InAlO3 [Cm], -3% biaxial strain in the (001) plane; LDA; calculated lowest direct band-gap energy E_dir 1.970 eV
ordered Mg₀.₂₅Cd₀.₂₅Zn₀.₅O [#156], -1.5% equibiaxial strain in (0001); PBE; calculated lowest direct band-gap energy E_dir 0.446 eV
arsenopyrite (FeAsS), -0.75% equibiaxial strain in (001); AM05; calculated lowest direct band-gap energy E_dir 0.928 eV; vs experiment: unstrained FeAsS (P21/c): band gap = 0.78 eV
La1 O4 Ta1 [#115]; GW (G0W0@PBEsol); calculated lowest direct band-gap energy E_dir 3.837 eV
Ge3Si3N8 [Pm], +3% biaxial strain in the (100) plane; HSE06@PBE; calculated lowest direct band-gap energy E_dir 4.136 eV
SnSSe, sheet, +2% biaxial strain in its plane; PBEsol; calculated lowest direct band-gap energy E_dir 1.022 eV
ordered Mg₀.₁₂₅Zn₀.₈₇₅O [#8], uniaxial strain ∥ [100]: +3%; PBEsol; calculated lowest direct band-gap energy E_dir 0.855 eV
ordered Na₀.₅Li₀.₅NbO₃ [#146], -0.75% equibiaxial strain in (112̄0); HSE06@PBE; calculated lowest direct band-gap energy E_dir 5.074 eV
ordered Ga₀.₅Al₁.₅BP₃ [#8]; HSE06@PBE; calculated lowest direct band-gap energy E_dir 1.449 eV
cubic antiperovskite Sr₃NBi; PBEsol; calculated lowest direct band-gap energy E_dir 0.173 eV; vs experiment: band gap = 0.89 eV (powder, diffuse reflectance)
Na3AlCSe [Ima2], +1% biaxial strain in the (001) plane; HSE06@PBE; calculated lowest direct band-gap energy E_dir 1.645 eV
BaCaF2Cl2 [P4mm], +1.6% uniaxial strain along [001], other dimensions held; LDA; calculated lowest direct band-gap energy E_dir 4.768 eV